compound	symmetry	system	theory	remark	result	experimental value
Co3Fe	P63/mmc	-	DFT (r2SCAN)	-	formation enthalpy 0.03 eV atom⁻¹	-
titanite-type CaGe2O5	C2/c	-	PET-MAD-S 1.6 (machine-learned potential)	-	atomic volume 11.4 A^3/atom	CaGe2O5 (P1): volume 11.28 Å³/atom (diffraction)
InMg3Zn4La4	Pm	keeping the La4Zn4Al3In lattice	HISS	-	density of states within about 0.4 eV of the Fermi energy 0.569 states/eV per atom	-
Ni3Rh3Fe	I4mm	keeping the FeCo3Ni3 lattice	DFT-LDA	-	net magnetization 0.20 Bohr magnetons per atom	-
GaIn2Sc4N7	I4mm	uniaxial strain ε = +0.8% along [001]	PET-OMAD-S (machine-learned potential)	-	energy relative to the unstrained structure 0.504 meV per atom; uniaxial tensile stress (negative in compression) 1.808 GPa	-
GaNiRu2Sc4	R-3m	-	hybrid DFT (HSE06)	-	density of states within about 0.2 eV of the Fermi energy 0.276 states/eV per atom	-
AgLa2Si	Fm-3m	-	hybrid DFT (HSE06)	-	density of states within about 0.2 eV of the Fermi energy 0.681 states/eV per atom; avg. Fermi velocity vF 3.038 10⁵ m/s; ν (Hill average) 0.315; polycrystalline longitudinal sound velocity 3.858 km/s; polycrystalline shear wave velocity 2.006 km/s; elastic-constant Debye temperature TD 223.8 K	-
MnMg3O4	Pmmm	-	hybrid DFT (HSE06)	-	maximum spin magnetic moment on a single atom 4.354 Bohr magnetons	-
V3TiC2N2	P-6m2	-	DFT (PBEsol)	-	ρ_calc 5.754 g/cm^3; mean nearest-neighbour distance 2.087 Å; lattice parameter a 2.830 Å; unit cell dimension c 10.51 Å; average distance from the Ti site to its 6 nearest neighbors 2.127 Å	-
SnGeIn2O5	P3m1	-	DFT-LDA	-	calculated electronic band gap 0.17 eV	-
Al2CuTi2	I4mm	-2% isotropic strain within the (001) plane	DFT (r2SCAN)	-	lattice parameter a 2.791 Å; unit cell dimension c 18.93 Å; ρ_calc 4.805 g/cm^3; mean nearest-neighbour distance 2.669 Å; minimum first-shell distance around Al 2.528 Å; longest Al–neighbour distance in the first coordination sphere 2.842 Å	-
C4H5BrClN3	P-1	at 0.5 GPa	r²SCAN+D3(BJ)	doubtful	electron effective mass m* 3.82 m₀	-
V11Fe	Immm	-	AM05	-	density of states within about 0.4 eV of the Fermi energy 1.367 states/eV per atom	-
As2S2Se	R-3m	-	rev-vdW-DF2	-	bulk modulus K 41 GPa	-
YInMn2O7	Imma	-	PET-OMat-S (machine-learned potential)	-	bulk modulus K 173 GPa	-
orthorhombic cesium lead bromide	-	uniaxial strain ε = +2% along [001]	DFT (PBEsol)	-	energy relative to the unstrained structure 0.743 meV per atom; uniaxial tensile stress (negative in compression) 0.325 GPa	-